DFT-r2SCAN run on NaBiS2(11-20) in No. 166, 4.0 Å film finished: calculated bandgap = 2.65 eV; vs observed: NaBiS2 (alloy, Fm-3m): band gap 1.4 eV (nanostructure, optical absorption)
DFT-PBEsol run on Al2InF9 in No. 164 finished: static dielectric constant ε0 = 6.6
PET-OMat-S (machine-learned potential) run on PdNiGeSi in Pmc21, (010) surface, 12.1 Å film finished: surface energy σ = 1.29 J m-2
HSE06@PBE run on 2H-ZnS(11-20), 5.7 Å film finished: calculated minimum vertical band gap = 3.983 eV; vs observed: bulk ZnS (2H, P63mc): band gap 3.91 eV (2 K, gap at Gamma)
SCAN run on MoAl5 in R-3c, W substituting for Mo, 12.5% W finished: average DOS within approximately ±0.4 eV of the Fermi level = 0.242 states/eV per atom
DFT-PBE run on CaCl2(110) in No. 225, 11.7 Å film finished: calculated minimum vertical band gap = 4.557 eV; vs observed: bulk CaCl2 (Pnnm): band gap 10.5 eV (single crystal, XPS and quantum yield)
RPBE run on Sc2O3 in No. 167, As_O center, 1 in 24 finished: calculated largest gap near EF = 1.438 eV, calculated energy separation between the highest filled and lowest empty states = 0.746 eV; vs observed: undoped Sc2O3 (Ia-3): band gap 6.0 eV (approximate)
optB88-vdW run on t-HfO2(100), 7.2 Å film finished: E_vac − E_CBM = 2.38 eV; vs observed: HfO2 (phase not stated): electron affinity 2.5 eV
DFT-r2SCAN run on HfOS in No. 198, As_S center, 1 in 8 finished: M_tot per cell = 1 Bohr magnetons, largest local magnetic moment (spin contribution) = 0.263 Bohr magnetons
HSE06@PBE run on tetragonal rutile SnO2(110), 13.5 Å film finished: E_vac − E_CBM = 6.56 eV; vs observed: SnO2 (P42/mnm): electron affinity 4.8 eV
DFT-r2SCAN run on AgCuIn4(100) in No. 97, 6.8 Å film finished: workfunction = 4.22 eV
HSE06@PBE run on Li2Si2O5 in No. 3, B_Si center, 1 in 8 finished: calculated largest gap near EF = 5.108 eV, calculated energy separation between the highest filled and lowest empty states = 1.873 eV, M_tot per cell = 1 Bohr magnetons, largest local magnetic moment (spin contribution) = 0.333 Bohr magnetons